Computed values

compound; space group; case; theory; remark; result; observed
Ti7ScAs8; Cm; -; PBEsol; -; "density of states within about 0.4 eV of the Fermi level 0.497 states/eV per atom; energy of mixing from ScAs and TiAs in the P63/mmc structure 9.355 meV/atom"; -
Mn6Mo3CrV2; I4mm; -; SevenNet-l3i5 (machine-learned potential); -; bulk modulus 248 GPa; -
SrNiTeO6; P312; -; PBEsol; -; electron effective mass 2.04 electron masses; -
NbHf2Sc3N6; C2/m; -; r²SCAN; -; formation energy -1.99 eV per atom; -
B2 Mo0.5W0.5; Pm-3m; -; r²SCAN; -; density of states within about 0.4 eV of the Fermi level 0.482 states/eV per atom; -
ZrNbMn2; Fm-3m; (110) surface, 6.5 Å film; r²SCAN; -; work function 4.16 eV; -
Hf2Ru; I4/mmm; -; PBEsol+DMFT; -; "largest lasting moment of a d shell in the paramagnet 0.057 μB; largest instantaneous moment of a d shell 1.458 μB; mass enhancement of the quasiparticles 1.040"; -
SnPb5S5Se; Pm; neutral lead vacancy (VPb) (site 5 of 5), 24-atom supercell, referenced to the pure elements; r2SCAN+rVV10; -; formation energy 2.24 eV; -
NiRu2Sc3; P4/mmm; -; WC; doubtful; density of states within about 0.2 eV of the Fermi level 0.404 states/eV per atom; -
Al3PAs2; Pm; -; PBEsol; -; "computed widest gap near the Fermi level 1.291 eV; computed gap between filled and empty levels 1.291 eV"; -
B2NP; Pmc21; -; PBEsol+D3(BJ); -; hole mass (harmonic mean over directions) 0.268 m_e; -
PdLiH; P4/mmm; -; PBEsol; -; formation energy -0.44 eV per atom; -
HCoO2; R-3m; neutral cobalt vacancy (VCo), simulation box of 64 atoms; HSE06; -; net spin moment of the cell 3 μB; -
VTiHf2N4(11-20) surface; R-3m; d_slab = 6.2 Å; SevenNet-l3i5 (machine-learned potential); -; surface energy 2.25 J/m²; -
ScPt5Zn4; P4/mmm; (110) surface, 8.2 Å film; HSEsol; -; computed band gap 0.00 eV; -
Ga4InP3As2; I-4m2; -; r²SCAN; -; "lattice constant a 3.966 Å; lattice constant c 28.29 Å"; -
Mn4ScP2; P42/mnm; -; SevenNet-l3i5 (machine-learned potential); -; lowest optical phonon at the zone centre (negative if imaginary) 136.1 cm⁻¹; -
β-GaS; P63/mmc; substitutional vanadium on the sulfur site, site fraction 1/16; r2SCAN+rVV10; doubtful: the moment doesn't fit the electron count, so bands are partly filled on this k-mesh; "net spin moment of the cell 4.625 μB; largest spin moment on one atom 3.177 μB"; -
PdPt2Co(11-20) surface; R-3m; d_slab = 6.8 Å; r²SCAN; -; magnetic moment 0.83 μB per atom; -
ZrYN2; P4/mmm; -; TM; -; computed band gap 0.00 eV; -
Ni2PtFe3(110) surface; P4/mmm; d_slab = 3.6 Å; r²SCAN; -; surface energy 2.31 J/m²; -
perite (BiPbO2Cl); -; (110)-oriented surface, d_slab = 15.3 Å; HSE06; -; computed smallest direct gap 3.297 eV; BiPbO2Cl (Cmcm): optical gap 2.45 eV (at an unstated temperature, by diffuse reflectance, on a powder)
Mo4SSe6Te; P3m1; neutral selenium self-interstitial (Se_i), simulation box of 48 atoms; sX-LDA; doubtful: the cells may differ in a second way, such as a distortion that only some of them made, so their differences needn't come from the stated change; "computed widest gap near the Fermi level 0.220 eV; computed gap between filled and empty levels 0.220 eV"; -
NiCu3Ca2As4; P-4m2; -; r²SCAN; -; density of states within about 0.4 eV of the Fermi level 0.388 states/eV per atom; -
TaCa3N3(001) surface; Cmcm; d_slab = 5.1 Å; HSE06; -; computed smallest direct gap 1.630 eV; -
Y2Ta2C3; C2/m; (001) surface, 16.3 Å film; PBEsol; -; density of states within about 0.2 eV of the Fermi level 0.502 states/eV per atom; -
RuMg3O6; R-3; -; PBEsol; -; "density of states within about 0.4 eV of the Fermi level 0.349 states/eV per atom; spin polarisation near the Fermi level 67.76 %; largest spin moment on one atom 1.197 μB"; -
1T-TaS2; P-3m1; Zr substituting for Ta, 25% Zr; vdW-DF2; -; density of states within about 0.4 eV of the Fermi level 0.552 states/eV per atom; -
AuAgCs2Cl2Br4(100) surface; I4/mmm; d_slab = 15.1 Å; PBEsol; -; electron affinity 5.16 eV; -
AgVZr(101) surface; P4/nmm; d_slab = 11.8 Å; PBEsol; -; work function 4.02 eV; -
HfPbO3(010) surface; P21/m; d_slab = 5.1 Å; HSE06; -; computed smallest direct gap 4.412 eV; bulk HfPbO3 (perovskite, Pbam): band gap 3.4 eV (optical measurement)
GaPt7Ca2Si3; I-4m2; neutral silicon vacancy (VSi) (5-fold site), simulation box of 26 atoms; r²SCAN; -; "mean outward shift of the defect site's first shell of neighbours -0.018 Å; largest shift of a host atom 0.137 Å"; -